Compound & Space group & System & measured & Method & Remark & Result \\
\hline
monoclinic Zr$_{4}$PtSi$_{4}$ & C2/m & - & - & r2SCAN & - & formation energy -1.1 eV/atom \\
cubic Mg$_{2}$SiSe$_{4}$ & Fd$\bar{3}$m & - & - & PBEsol & - & longitudinal wave velocity of the polycrystalline aggregate 4.950 km/s; S-wave velocity of the polycrystalline material 2.643 km/s; Debye temperature from elastic constants 313.8 K \\
Pb4SnS4Te & I4mm & - & - & r2SCAN & - & formation energy -0.5 eV/atom \\
tetragonal Ti$_{4}$NiAl$_{5}$ & P4/mmm & - & - & PBEsol & without LO-TO splitting & highest optical phonon frequency at Γ 329 cm⁻¹ \\
MnReIr8 & P4/m & spins up-up-down & - & AM05 & doubtful & relative total energy (ferromagnetic start = 0) 16.54 meV per Mn atom \\
triclinic Ge$_{4}$RuP$_{4}$ & P1 & -0.75% uniaxial strain along [100] & - & B3LYP & - & calculated bandgap energy 2.4 eV \\
ZnTa2O6 & C2 & +2.4% biaxial strain in the (001) plane & unstrained ZnTa2O6 (Pbcn): band gap = 4.36 eV & MN12-SX & - & calculated direct band gap 5.707 eV \\
PbGe3C2 & P3m1 & -2.25% biaxial strain in the (11-20) plane & - & PBEsol & - & electronic density of states near the Fermi level (within about 0.2 eV) 0.150 states/eV per atom; elastic strain energy 10.39 meV per atom; mean in-plane stress (negative in compression) -4.295 GPa \\
hexagonal LuIrAl & P$\bar{6}$2m & -2.4% biaxial strain in the (0001) plane & - & HSE12s+SOC & - & cell volume per atom 18 A^3/atom \\
monoclinic Cd$_{4}$AsSe$_{2}$I & C2 & - & - & r2SCAN & - & energy per atom referenced to the I$\bar{4}$2m atomic arrangement -4.102 meV per atom \\
Ba6Au3Sb2As & C2/c & - & - & r2SCAN & doubtful & reciprocal of the direction-averaged inverse hole effective mass 0.227 m0 \\
monoclinic Cu$_{2}$HgPbSeTe$_{3}$ & Cm & - & - & r2SCAN & - & mean Pb-site bond distance (CN = 4) 2.881 Å \\
monoclinic Cs$_{3}$KAg$_{2}$P$_{2}$ & Pm & - & - & HSE06 & - & calculated bandgap energy 1.6 eV \\
BaAlBO3F2 & P63/m & at 4 GPa & BaAlBO3F2 (P63/m) at ambient pressure: volume = 12.12 Å³/atom (diffraction) & PBEsol & - & cell volume per atom 11 A^3/atom \\
trigonal Ti$_{5}$Cu$_{3}$Al$_{2}$ & P3m1 & - & - & PBEsol & - & cell volume per atom 15 A^3/atom \\
tetragonal Pt$_{2}$CoNiGe$_{2}$ & P$\bar{4}$m2 & - & - & LDA & doubtful: it includes the strain energy of another functional's geometry & formation energy -0.4 eV/atom \\